| Compound | Symmetry | Method | Result | measured |
|---|---|---|---|---|
| LiTaRuSi | #216 | PET-MAD-S 1.6+D3(BJ) (machine-learned potential) | longitudinal wave velocity of the polycrystalline aggregate 5.635 km s⁻¹; polycrystalline shear wave velocity 3.008 km s⁻¹; Debye temperature derived from elastic moduli 421.3 K | - |
| Pb2TeBr2 | #166 | LDA | lowest ω_opt(Γ) (< 0 if imaginary) 44.94 cm^-1; relative permittivity εr (electronic contribution, averaged over directions) 9.682; zero-frequency electronic refractive index (directional average) 3.111 | - |
| BaPt5 | P6/mmm | r²SCAN | volume per atom 19.4 A^3/atom | - |
| PdGa | P213 | PET-OMAD-S (machine-learned potential) | volume per atom 14.5 A^3/atom | volume 14.68 Å³/atom (295 K, diffraction) |